Simulation summary

1. KTi₂F₇ [P2/m, no. 10]: r2SCAN+U shifted to the HSE06 gap refractive index at long wavelengths 1.54, electronic permittivity 2.36, refractive index at 589 nm 1.55, birefringence at long wavelengths 0.044, birefringence at 589 nm 0.047, Abbe number 39
2. LaRhCuP2 [I-4m2]: DFT-r2SCAN resistivity times mean free path along worst axis 21.0 ×10⁻¹⁶ Ω m²
3. Pd₁₄AuSn [Amm2, no. 38]: DFT-r2SCAN plasma frequency 3.58 eV, rms Fermi velocity 2.54 ×10⁵ m/s, resistivity times mean free path 12.0 ×10⁻¹⁶ Ω m², lowest plasma frequency 2.87 eV, highest plasma frequency 3.99 eV, resistivity times mean free path along best axis 9.65 ×10⁻¹⁶ Ω m²
4. Ti2BiS [R3m]: DFT-r2SCAN nearest neighbours (Ti–S) 2.40 Å, nearest neighbours (Ti–Bi) 2.92 Å
5. AgHf₄Te₈ [F4̄3m, no. 216]: r2SCAN+rVV10 states at Fermi level with spin-orbit coupling 0.37 per eV per atom
6. LaRuGa [Pnma, no. 62]: DFT-r2SCAN formation energy -0.6 eV per atom
7. Rb4AsH [C2/c]: r2SCAN+rVV10 shifted to the HSE06 gap refractive index at 589 nm (along c) 1.96, refractive index at 589 nm (along b) 2.05, refractive index at 589 nm (perpendicular to the bc plane) 2.53
8. CsVCl₃ (cesium vanadium trichloride) [P6₃/mmc, no. 194]: DFT-HSE06 sizes of the largest moments within atomic spheres (V) 2.44 μB [experiment: ordered moment = 1.97 μB (for V, neutron diffraction)]
9. C₁₀H₁₄Cl₂N₄OZn [P1̄, no. 2]: DFT-HSE06 computed least direct gap 4.76 eV, computed band gap with spin-orbit coupling 4.76 eV
10. KNaZrCl₆ [P3̄1c, no. 163]: DFT-HSE06 computed band gap 5.2 eV
11. SrMg₂RhGa [P4/mmm, no. 123]: DFT-r2SCAN permittivity at 633 nm (ε1) 6.8, permittivity at 633 nm (ε2) 10
12. K₂U₂O₇ (potassium diuranate) [P2₁/c, no. 14]: DFT-HSE06 computed least direct gap 3.61 eV, computed band gap with spin-orbit coupling 3.11 eV, computed least direct gap with spin-orbit coupling 3.11 eV
13. MoCo2Pt [I-4m2]: DFT-r2SCAN field gradient Vzz (Mo) 3.08 ×10²¹ V/m², field gradient's asymmetry (Mo) 0.00, quadrupole coupling size (Mo) 1.64 MHz, highest NQR line (Mo) 0.491 MHz
14. NaRuP2O7 [C2]: DFT-HSE06 computed least direct gap 2.35 eV
15. Ba₃MgGe₂O₈ [P3̄, no. 147]: DFT-r2SCAN electron density of states mass 0.41 m_e, effective density of conduction states at 300 K 6.5e+18 per cm³, distance to the next conduction band 0.91 eV, hole mass 6.1 m_e, hole density of states mass 6.8 m_e, effective density of valence states at 300 K 4.5e+20 per cm³
16. KEu(SeO₄)₂ [P1̄, no. 2]: DFT-r2SCAN electron mass (at 13° from [10−1]) 18 m_e, electron mass (at 21° from [101]) 21 m_e
17. HgZnTe2 [I-42d]: r2SCAN+rVV10 shifted to the HSE06 gap computed onset above band gap 0.06 eV, onset of direct absorption at 10 per μm 2.31 eV, direct absorption at 589 nm 7.7 per μm, efficiency of an ideal solar cell 0.5 μm thick by direct absorption 30.0 %
18. C₂H₇ClN₄S [P2₁/c, no. 14]: r2SCAN+rVV10 mean Bader basin volume (C) 5.6 Å³, mean Bader basin volume (H) 2.9 Å³, mean Bader basin volume (N) 15.2 Å³, mean Bader basin volume (S) 29.4 Å³, mean Bader basin volume (Cl) 33.2 Å³
19. LaRhCuAl₂ [P4/nmm, no. 129]: DFT-r2SCAN shear modulus 46.7 GPa, Young's modulus 121 GPa, Poisson ratio 0.29, density 6.39 g/cm³, hydrostatic bulk modulus 95.6 GPa, universal anisotropy index 0.23
20. Pt2TaGa [P4/mmm]: DFT-r2SCAN unscreened plasma energy of free electrons 5.94 eV, lowest plasmon 14.94 eV, plasmonic quality −ε1/ε2 at 633 nm 0.23, sunlight absorbed by an opaque piece 38 %, daylight through a 10 nm film 29 %, width of hyperbolic range 0.00 eV
21. K₂ZrTiO₅ [Cmc2₁, no. 36]: DFT-r2SCAN nearest neighbours (Ti–O) 1.72 Å, nearest neighbours (Zr–O) 2.00 Å, nearest neighbours (K–O) 2.59 Å
22. CsBaTaSe4 [P21/m]: r2SCAN+rVV10 band centre from the valence band top (filled shells, Se 4p) -1.67 eV
23. SrIn2UCl8 [Pmmm]: r2SCAN+rVV10 sizes of spin moments (with spin-orbit coupling, U) 1.82 μB, net spin moment (with spin-orbit coupling) 1.91 μB per formula unit
24. Fr₂AsOF₅ [I4mm, no. 107]: r2SCAN shifted to the HSE06 gap onset of direct absorption at 1 per μm 5.32 eV, computed onset above band gap 0.18 eV, onset of direct absorption at 10 per μm 8.00 eV, direct absorption at 589 nm 0.00 per μm, efficiency of an ideal solar cell 0.5 μm thick by direct absorption 0.0 %